Calculated properties

At the HSE06 hybrid DFT level, the (100) surface of BaPd2Sn2 [P4/nmm] (4.7 Å film) shows a calculated Eg of 0.00 eV. At the r2SCAN meta-GGA level, the (001) surface of PdBiSe [P213] (12.8 Å film) shows a work function φ of 4.57 eV. At the DFT (PBEsol) level, the (010) surface of Y2RhSi2 [C2/m] (6.3 Å film) shows a mean density of states in a window of roughly ±0.2 eV centred on EF of 0.845 states/eV per atom. When SrSb2O6 (P-31m) is measured, the band gap is 5.0 eV (powder, optical). According to AK13, monoclinic strontium metaantimonate (SrSb2O6) [C2/m, No. 12] has a calculated Eg of 2.90 eV. At the r2SCAN meta-GGA level, orthorhombic ordered In0.25Ga0.75P0.5As0.5 [Pmm2, No. 25] shows an a-axis lattice constant of 3.996 Å, a b of 4.008 Å and a lattice constant c of 11.38 Å. According to HSE06 hybrid DFT, triclinic Cd5HgS2Se4 [P1, No. 1] has a calculated Eg of 1.38 eV. According to r2SCAN meta-GGA, a neutral Ti antisite on the Hf site (TiHf) (site 2 of 2) in orthorhombic ordered Hf0.75Ti0.25C [Pmmm, No. 47] (32-atom cell, from the pure elements) has an energy of formation of 0.45 eV. At the r2SCAN meta-GGA level, a neutral Ag vacancy defect (VAg) in rock salt silver(I) bromide [Fm-3m, No. 225] (32-atom cell, Br-rich) shows an energy of formation of -0.51 eV. At the DFT (PBEsol) level, a rhombohedral BaIrRhCu(11-20) slab [R3m, No. 160] (4.3 Å film) shows a mean density of states in a window of roughly ±0.2 eV centred on EF of 1.124 states/eV per atom, an electron spin polarization in an energy window around EF of 1.99 % and a maximum local spin moment of 0.469 μB. According to r2SCAN+SOC, rhombohedral Ta4Nb3 [R-3m, No. 166] has a cell volume per atom of 18.0 Å3/atom. At the DFT (PBEsol) level, a neutral Sn-on-Si antisite (site 4 of 5) in SnSi5C3Ge3 [Pmm2] (48-atom cell, from the pure elements) shows an energy of formation of 0.65 eV. According to r2SCAN+D3(BJ)-ATM, a tetragonal RbNbAsO5Cl(100) slab [P4/nmm, No. 129] (13.4 Å film) has a calculated smallest direct gap of 3.571 eV. At the BLYP level, Rh substituting for Ge in A15 Nb3Ge [Pm-3n] (1 in 8) (remark: doubtful: it includes the strain energy of another functional's geometry) shows an energy of substitution of -0.64 eV. According to DFT (PBEsol), a tetragonal LaCu2GaSn(100) slab [P4/nmm, No. 129] (4.4 Å film) (remark: doubtful: the cells may differ in a second way, such as a distortion that only some of them made, so their differences needn't come from the stated change) has a surface energy of 1.24 J m⁻². According to HSE12s, monoclinic HfV3O8 [Cm, No. 8] has a maximum local spin moment of 0.852 μB. In experiments on Cu (fcc, Fm-3m), the density is 8890 kg/m³. At the r2SCAN meta-GGA level, Cu [R-3m] shows an a-axis lattice constant of 2.521 Å, a lattice constant c of 18.70 Å, a D_calc of 9.226 g/cm^3, an average nearest-neighbor distance of 2.521 Å and a minimum nearest-neighbour distance of 2.521 Å. At the r2SCAN meta-GGA level, orthorhombic Pd5AuCu4 [Amm2, No. 38] shows a cell volume per atom of 13.8 Å3/atom. According to DFT (PBEsol), a (001)-oriented surface of tetragonal strontium selenate (SrSeO4) [I41/a, No. 88] (12.1 Å film) has a calculated Eg of 3.62 eV. According to HSE12s, tetragonal MgSc2Sn [P4/mmm, No. 123] has a mean density of states in a window of roughly ±0.4 eV centred on EF of 0.778 states/eV per atom. According to PET-MAD-S 1.6 (machine-learned potential), a neutral Mo vacancy defect (VMo) in cubic Zr2MoCu [Fm-3m, No. 225] (32-atom cell, from the pure elements) has an energy of formation of 0.66 eV. According to r2SCAN+SOC, a tetragonal TaCu2Al(110) slab [P4mm, No. 99] (8.0 Å film) has a mean density of states in a window of roughly ±0.2 eV centred on EF of 0.545 states/eV per atom. At the HSE06 hybrid DFT level, a tetragonal ScRh2Si(100) slab [I4/mmm, No. 139] (6.2 Å film) shows a calculated Eg of 0.00 eV. At the PET-OMAD-S (machine-learned potential) level, substitutional Mg on the Sb site (MgSb) in orthorhombic Ag5SbS4 [Cmc21, No. 36] (1 in 4) shows an energy of substitution of -1.15 eV. According to r2SCAN+SOC, a tetragonal RhCu4Zn5(110) slab [P4/mmm, No. 123] (6.3 Å film) has a mean density of states in a window of roughly ±0.2 eV centred on EF of 0.348 states/eV per atom.